Computed values

Calculations on Cl4 Cu4 I2 K1 Rb1 (Pm, monoclinic) with PET-OMat-S (machine-learned potential) yield an atomic volume of 27.5 Å³ per atom.
Calculations on Ge1 Pd2 (P4/nmm, tetragonal) with PBEsol yield an atomic volume of 15.2 Å³ per atom.
Calculations on Ba4Zn6TlGaSn8 (I-42m) with HSE06 yield an atomic volume of 26.8 Å³ per atom.
Calculations on CrTa4ZrB6 (P2/m) with r²SCAN yield an atomic volume of 11.9 Å³ per atom.
With PBEsol, we obtain for ScMn2Ga4 (I4/mmm) an atomic volume of 14.4 Å³ per atom.
As measured, C18H10Cl2 (P-1) at ambient pressure has a volume of 10.80 Å³/atom (293 K, diffraction). Calculations on C18H10Cl2 (P-1, triclinic) (3 GPa) with rVV10 yield an atomic volume of 9.1 Å³ per atom.
Calculations on Ba2 O1 S1 (Pmma, orthorhombic) with PBEsol yield an atomic volume of 25.4 Å³ per atom.
Measurements on SmBi2O4Cl (P4/mmm) find a volume of 16.90 Å³/atom (diffraction). Calculations on SmBi2O4Cl (P4/mmm) with PBEsol yield an atomic volume of 16.7 Å³ per atom.
With MACE-MPA-0 (machine-learned potential), we obtain for Nb6Cr5Ni (Immm) an atomic volume of 14.9 Å³ per atom.
Calculations on Hf8 Ni1 Pd1 (P4/mmm, tetragonal) ([110] axis strained uniaxially by -1%) with MACE-MPA-0 (machine-learned potential) yield an atomic volume of 20.1 Å³ per atom.
Calculations on Cd3 Zn8 (C2/m, monoclinic) with HSE06 yield an atomic volume of 17.6 Å³ per atom.
Calculations on Co1 Cu7 (P-6m2, hexagonal) with PET-OMat-S (machine-learned potential) yield an atomic volume of 12.7 Å³ per atom.
Calculations on Lu5 Ti1 Zn6 (Immm, orthorhombic) with r2SCAN+D3(BJ)-ATM yield an atomic volume of 19.5 Å³ per atom.
Measurements on Ca2B2SiO7 (P-421m) find a volume of 10.19 Å³/atom (diffraction). With PBEsol, we obtain for okayamalite (Ca2B2SiO7) an atomic volume of 10.1 Å³ per atom.
With r²SCAN, we obtain for Co5 Ir1 Ti6 (Immm, orthorhombic) ([010] axis strained uniaxially by +1%) an atomic volume of 13.7 Å³ per atom.
With HSE06, we obtain for Rb4KNaLi2Te4 (I-42m) an atomic volume of 37.4 Å³ per atom.
Calculations on Ge1 O3 Sn1 (Cmcm, orthorhombic) with TM yield an atomic volume of 12.4 Å³ per atom.
With MACE-MPA-0 (machine-learned potential), we obtain for Cd1 Pb1 S1 Se1 (Cm, monoclinic) an atomic volume of 27.5 Å³ per atom.
With PET-OMat-S+D3(BJ) (machine-learned potential), we obtain for Hg4 S1 Se1 Te2 (C2, monoclinic) an atomic volume of 31.2 Å³ per atom.
Calculations on V3Se2Te4 (P3m1) with r2SCAN+D3(BJ) yield an atomic volume of 24.5 Å³ per atom.
Calculations on stannite Cu2ZnGeS4 (I-42m, tetragonal) with PBEsol yield an atomic volume of 18.2 Å³ per atom.
Calculations on InPbGaF6 (P312) with PBEsol yield an atomic volume of 18.3 Å³ per atom.
Calculations on C2HgN2Se2 (P21/c) (-3% uniaxial strain along [010]) with r2SCAN+D3(BJ) yield an atomic volume of 21.0 Å³ per atom.
With r²SCAN, we obtain for Al5 Cu3 Ru1 (I-4m2, tetragonal) ([100] axis strained uniaxially by +2.4%) an atomic volume of 15.6 Å³ per atom.